Computed values

HSE06@PBE run on trigonal Ga3AlN4 (space group #156), (11-20) surface plane, 4.7 Å thick film finished: theoretical lowest direct bandgap = 2.674 eV; vs measured: Ga3AlN4 (alloy, P63mc): band gap 3.95 eV (film, 106 nm, 300 K, spectroscopic ellipsometry)
LDA run on Ga2Al2SiO8 (space group Cm) (remark: doubtful: it includes the strain energy of another functional's geometry) finished: ΔH_f = -2.78 eV atom⁻¹
PW91 run on AuCu3-type YSn3, (111) surface plane, 10.7 Å thick film finished: work function Φ = 3.88 eV
LDA run on HfNbN2 (space group P-3m1), (11-20) surface, 4.5 Å film finished: average nearest-neighbor distance ⟨d_NN⟩ = 2.037 Å, slab thickness between the outermost nuclei = 2.931 Å, min. internuclear distance = 1.970 Å
vdW-DF-cx run on Pt4SSe7 (space group Pm), sheet, 1 layer finished: theoretical E_g = 1.38 eV
PBE run on NaLaO2 (space group I41/amd), (110) surface, 10.2 Å film finished: surface formation energy = 1.13 J m⁻²
mBJ run on hexagonal InAlO3 (space group #194), neutral O monovacancy (3-fold site), 30-atom host supercell finished: theoretical electronic gap between occupied and empty levels = 2.348 eV
RPBE run on YBi3O4Cl4, sheet (remark: doubtful: it includes the strain energy of another functional's geometry) finished: ΔH_f = -1.57 eV atom⁻¹
r2SCAN+D3(BJ) run on chalcopyrite silver gallium telluride, (110) surface plane, 4.5 Å thick film finished: electron affinity = 3.66 eV
PBE run on MgCdSSe (space group P3m1), Li substituting for Cd, 1 in 9 finished: theoretical largest spacing between adjacent energy levels near the Fermi level = 1.905 eV, theoretical electronic gap between occupied and empty levels = 0.000 eV
PET-OMAD-S (machine-learned potential) run on tetragonal InSn3 (space group #139) finished: ΔH_f = -0.01 eV atom⁻¹
PBE run on monoclinic HfVO4 (space group #11) finished: ΔH_f = -2.85 eV atom⁻¹
PBE+D3(BJ) run on hexagonal WMoSe4 (space group #187), neutral Mo antisite on the W site, referenced to the elemental phases, 24 atoms per supercell, biaxial ε_∥ = +3% in (0001) finished: formation energy = -0.39 eV
PBEsol run on anatase hafnium dioxide finished: V/N = 13.8 A^3/atom; vs measured: HfO2 (P21/c): volume 11.53 Å³/atom (diffraction)
vdW-DF-cx run on SnGeS2Se2 (space group Pm) (remark: doubtful: the gap is so narrow that the bands may be inverted) finished: directionally averaged hole effective mass (harmonic mean) = 0.538 m_0
r²SCAN run on monoclinic ZrTi4N5 (space group #12), neutral Ti monovacancy (site 1 of 2), 30-atom supercell, referenced to the pure elements finished: formation energy = 2.75 eV
PBE run on orthorhombic tridymite (silicon dioxide) (space group #20), (110) surface plane, 8.8 Å thick film finished: ionization potential (IP) = 7.16 eV; vs measured: SiO2 (amorphous): ionisation energy 9.4 eV
PBE+D3(BJ) run on 3R-WS2 (space group R3m) finished: m_e* = 0.53 m_0
LDA run on TiNiSi2, (100) film, about 8 Å thick (on the ordered crystal's own axes), with Hf for the outermost Ti finished: work function Φ = 4.15 eV
rVV10 run on rock-salt HfN (space group Fm-3m), (001) surface, 13.5 Å film finished: density of electronic states g(E) within roughly 0.2 eV on either side of the Fermi level = 0.303 states/eV per atom
optB86b-vdW run on monoclinic Sc4AlN5 (space group #12), (100) surface plane, 9.0 Å thick film (remark: doubtful: it includes the strain energy of another functional's geometry) finished: surface formation energy = 3.80 J m⁻²
PBEsol run on LaCoSi (space group P4/nmm) finished: a-axis lattice constant = 3.994 Å, c-axis length = 7.179 Å; vs measured: a = 4.083, c = 7.194 Å
revPBE run on orthorhombic W2MoReS8 (space group #25) finished: density of electronic states g(E) within roughly 0.4 eV on either side of the Fermi level = 0.230 states/eV per atom
PBEsol run on NaMoSO (space group R3m), (11-20) surface, 6.1 Å film (remark: doubtful: the cells may differ in a second way, such as a distortion that only some of them made, so their differences needn't come from the stated change) finished: density of electronic states g(E) within roughly 0.2 eV on either side of the Fermi level = 0.222 states/eV per atom